Calculated properties

Task: estimate the DFT (PBEsol) result for HfRhP [Pnma] (-1.5% biaxial strain in the (001) plane).
Answer: atomic volume 14 Å3/atom

Task: estimate the rev-vdW-DF2 result for AsOF [Pnma].
Answer: calculated density 4.192 g/cc, ⟨dNN⟩ 1.828 Å, lattice parameter a 8.361 Å, cell length b 4.011 Å and d_min(As–any atom) 1.827 Å

Task: estimate the PBEsol+SOC result for Fe₂Ga₂Se₅ [P-3m1] (at the lattice parameters of Fe₂Ga₂S₅).
Answer: net spin moment 0.7 Bohr magnetons per atom

Task: estimate the SevenNet-l3i5+D3(BJ) (machine-learned potential) result for ZnIn₂GeO₆ [R3].
Answer: atomic volume 11 Å3/atom

Q: What does r2SCAN0 give for Mo₃Te₄ [R-3] ((11-20) biaxial strain, ε = -1.6%)?
A: The atomic volume is 26 Å3/atom.
Experimentally, unstrained Mo3Te4 (R-3) has a volume of 24.94 Å³/atom (293 K, diffraction).

Q: What does MACE-MPA-0 (machine-learned potential) give for MnFe₄Co₂Pd [P4₂/mmc]?
A: The bulk modulus B is 168 GPa.

Q: What does hybrid DFT (HSE06) give for LaInS2 [R-3m] (+1.5% biaxial strain in the (0001) plane)?
A: The electron band mass is 0.96 m_0.

Task: estimate the DFT (PBEsol) result for Ba₂InBi₅ [I4mm].
Answer: atomic volume 32 Å3/atom

Q: What does MACE-MPA-0 (machine-learned potential) give for HfV₂C₂ [Immm]?
A: The Hill shear modulus is 126.7 GPa, the aggregate Young's modulus Y (VRH) is 314.0 GPa, the Poisson's ratio from the Hill-averaged bulk and shear moduli is 0.239, the aggregate compressional wave velocity VP is 6.630 km s⁻¹, the transverse acoustic velocity vT in polycrystalline form is 3.882 km s⁻¹ and the elastic Debye temperature θD is 559.3 K.

Task: estimate the r2SCAN+D3(BJ)-ATM result for Hf2VTe6 [C2/m].
Answer: net spin moment 0.2 Bohr magnetons per atom

Q: What does MS-B86bl give for In₃Al₂B₃P₈ [P222] ((010) biaxial strain, ε = +1%)?
A: The directionally averaged hole effective mass (harmonic mean) is 0.273 m_0, the energy difference ΔE with respect to the unstrained lattice is 1.823 meV per atom and the average in-plane normal stress (+ tensile, − compressive) is 1.604 GPa.

Q: What does EAM (force field) give for FePd₈ [I4/mmm]?
A: The atomic volume is 14 Å3/atom.

Task: estimate the DFT (r2SCAN) result for V₆CO₂ [P-31m].
Answer: calculated density 6.083 g/cc, ⟨dNN⟩ 1.977 Å, lattice parameter a 4.889 Å, unit-cell parameter c 4.610 Å and ⟨dNN⟩ (V site, 3-fold coordination) 2.000 Å

Task: estimate the PET-OMat-S+D3(BJ) (machine-learned potential) result for HfSn₄S₄Se₆ [P3m1].
Answer: bulk modulus B 31 GPa

Task: estimate the DFT-LDA result for hexagonal diamond Si [P6₃/mmc].
Answer: total energy with respect to the P43212 structure -115.5 meV per atom

Q: What does PBEsol+SOC give for CoIr3 [Pm-3m]?
A: The computed VBM–CBM gap is 0.0 eV.